DFT results

## VPd2Au (space group P4/mmm)
vdW-DF3-opt1 results
volume per atom: 14.9 Å³/atom

## monoclinic wolframite-type CuWO4 (space group P2/c), +3% biaxial strain in the (010) plane
GGA-PBEsol results
remark: not the ground state
volume per atom: 11.1 Å³/atom
measured: unstrained CuWO4 (P-1): volume = 11.02 Å³/atom (diffraction)

## hexagonal ZnCdSSe (space group P-6m2, #187)
r²SCAN results
volume per atom: 19.7 Å³/atom

## monoclinic Na2LiSbSeS3 (space group Cm, #8)
evGW@r2SCAN results
calculated band gap: 3.99 eV

## tetragonal Al2Pt2La (space group P4/mmm, #123)
MS2 results
volume per atom: 19.6 Å³/atom

## Ti6BSb2 (space group P-62m)
OFR2 results
DOS within ~0.2 eV of E_F: 0.441 states/eV per atom

## orthorhombic AlGa3P2Sb2 (space group Cmm2, #35), +3% uniaxial strain parallel to [001]
r²SCAN results
volume per atom: 24.7 Å³/atom

## monoclinic HgZn2AgMg2 (space group C2/m, #12), +2.25% (001) biaxial strain
BEEF-vdW results
DOS within ~0.2 eV of E_F: 0.313 states/eV per atom
mean in-plane normal stress in the tension-positive convention: 2.299 GPa

## TaNb3Ni2 (space group Amm2)
HISS results
calculated band gap: 0.00 eV

## Cd2ScGe (space group P4/mmm)
r²SCAN results
remark: doubtful
average Fermi velocity: 7.427 10⁵ m/s

## 2H-TaSe2
r2SCAN+D3(BJ) results
remark: without LO-TO splitting
highest optical phonon frequency at Γ: 267 cm^-1

## monoclinic AlGaSb2 (space group P2/m, #10)
DFT-LDA results
remark: doubtful: it includes the strain energy of another functional's geometry
formation energy: -0.01 eV atom⁻¹

## trigonal AuCuTe2 (space group P3m1, #156)
GGA-PBEsol results
elastic-constant Debye temperature T_D: 116.9 K

## LaYO2 (space group R-3m)
HISS results
calculated band gap: 0.00 eV

## hexagonal PtLaAs (space group P-6m2, #187)
RPA@r2SCAN results
formation energy: -1.35 eV atom⁻¹

## triclinic SnInCuTe3Se (space group P1, #1)
HSE results
formation energy: -0.36 eV atom⁻¹

## orthorhombic Pt2W (space group Immm, #71), +3% (001) biaxial strain
EAM (force field) results
volume per atom: 16.6 Å³/atom

## Mg4TiSiO8 (space group F-43m)
rSCAN results
calculated band gap: 5.12 eV

## InGa2SbAs2 (space group Cm)
PET-OMAD-S (machine-learned potential) results
bulk elastic modulus: 54 GPa

## Lu4Ti2MgZnN2 (space group I4/mmm), on the lattice of Sc4Ti2MgZnN2
GGA-PBEsol results
DOS within ~0.2 eV of E_F: 0.614 states/eV per atom

## hexagonal Si (space group P-62m, #189)
LAK results
volume per atom: 13.6 Å³/atom
measured: Si (Fd-3m): volume = 20.02 Å³/atom (300 K, diffraction)

## hexagonal FeMn (space group P-6m2, #187)
PET-OMAD-S (machine-learned potential) results
bulk elastic modulus: 279 GPa

## cubic PtSnGe (space group F-43m, #216), lattice fixed to that of SnCoGe
r²SCAN results
DOS within ~0.2 eV of E_F: 0.315 states/eV per atom
average Fermi velocity: 7.520 10⁵ m/s
direction-averaged Drude plasma frequency: 5.682 eV
⟨ρλ⟩ (orientational average): 14.01 10⁻¹⁶ Ω m²

## orthorhombic O (space group Cmcm, #63), under 1.5 GPa pressure
r2SCAN+D3(BJ) results
remark: doubtful
lattice constant a: 7.246 angstrom
unit cell dimension b: 3.960 angstrom
⟨d_NN⟩: 1.203 angstrom
shortest O–X distance (X in the first shell): 1.203 angstrom
longest O bond length in the first coordination shell: 1.203 angstrom
volumetric change: -7.501 %